DFT results

[LDA] Cs3IBr2 (P-6m2, #187): lowest optical phonon at the zone centre (negative if imaginary) = 38.03 cm⁻¹
[PBEsol] LaYCu2Sb4 (P4mm, #99), +2.4% [100] uniaxial strain: volume = 23.1 Å³/atom
[PBEsol] Ba4Y2ScSbSe10 (Cm): volume = 28.9 Å³/atom
[PET-MAD-S 1.6 (machine-learned potential)] GaBP2 (P3m1, #156), +1% [0001] uniaxial strain: volume = 15.8 Å³/atom
[PBE] Ta3Nb2Ru5 (P2/m): density of states within about 0.2 eV of the Fermi level = 0.609 states/eV per atom
[RPBE] CdTiCl6, freestanding sheet, in-plane ε_xx = ε_yy = +2.4%: ionization energy = 7.89 eV
[RPBE] TaMoS4 (P-6m2, #187), (0001)-plane biaxial strain: +3.6%: density of states within about 0.2 eV of the Fermi level = 0.415 states/eV per atom
[PET-OMAD-S (machine-learned potential)] NaLiSc2Se4 (P4/mmm) (remark: without LO-TO splitting): highest zone-center phonon frequency = 309 cm-1
[rigid-ion Morse (force field)] MgSnO3 (R32): volume = 11.4 Å³/atom
[LDA] Zn2SbBr (R3m, #160) (remark: without LO-TO splitting): highest zone-center phonon frequency = 236 cm-1
[MACE-MPA-0 (machine-learned potential)] NiAg (R-3m, #166): shear modulus (Hill average) = 48.37 GPa, Young's modulus (Hill average) = 128.2 GPa, elastic constant C11 = 215.3 GPa, elastic constant C12 = 98.38 GPa, elastic constant C13 = 69.52 GPa, elastic constant C33 = 201.6 GPa
[PBE] Bi2RuAlO6 (P4/mmm, #123): density of states within about 0.2 eV of the Fermi level = 0.362 states/eV per atom
[LDA+U] Sc2RuFeO6 (R3, #146) (remark: doubtful): density of states within about 0.2 eV of the Fermi level = 0.512 states/eV per atom, spin polarisation near the Fermi level = 94.42 %, largest spin moment on one atom = 4.036 μB
[r²SCAN] ZrTaSi2 (R-3m, #166): calculated band gap = 0.00 eV
[optB88-vdW] TiMoAl4 (Amm2, #38): calculated band gap = 0.00 eV
[LAK] La2Ni2In (P4/mbm, #127), shear strain of +1.5% between the [110] and [001] directions: calculated band gap = 0.00 eV; vs expt.: unstrained La2Ni2In (P4/mbm): band gap = 0 eV (a metal, no gap)
[PBE+D3(BJ)] SnTi2MoS8 (P3m1, #156): formation energy = -0.97 eV/atom
[PBE+D3(BJ)] HfSSe (R3m, #160): lowest optical phonon at the zone centre (negative if imaginary) = 95.76 cm⁻¹
[rev-vdW-DF2] TiHfPTe2, freestanding sheet: density of states within about 0.2 eV of the Fermi level = 0.421 states/eV per atom
[PET-OMat-S (machine-learned potential)] SrBi2 (Cmcm, #63) (remark: without LO-TO splitting): highest zone-center phonon frequency = 124 cm-1
[PBE] CoAg2Cu (P-6m2, #187): lattice constant a = 2.759 Å, lattice constant c = 8.989 Å, density = 9.478 g/cm³, mean distance to the nearest neighbour = 2.754 Å
[r²SCAN] Li3NbS4 (P-43m, #215): volume = 28.0 Å³/atom
[PBE+D3(BJ)] HfVPtTe6 (P3m1, #156), (0001)-plane biaxial strain: -0.75%: net magnetic moment = 0.16 μB/atom
[PBEsol] Ag3Sb (Pm-3m, #221), P = 10 GPa: volume = 17.2 Å³/atom; vs expt.: Ag3Sb (Pmm2) at ambient pressure: volume = 18.69 Å³/atom (diffraction)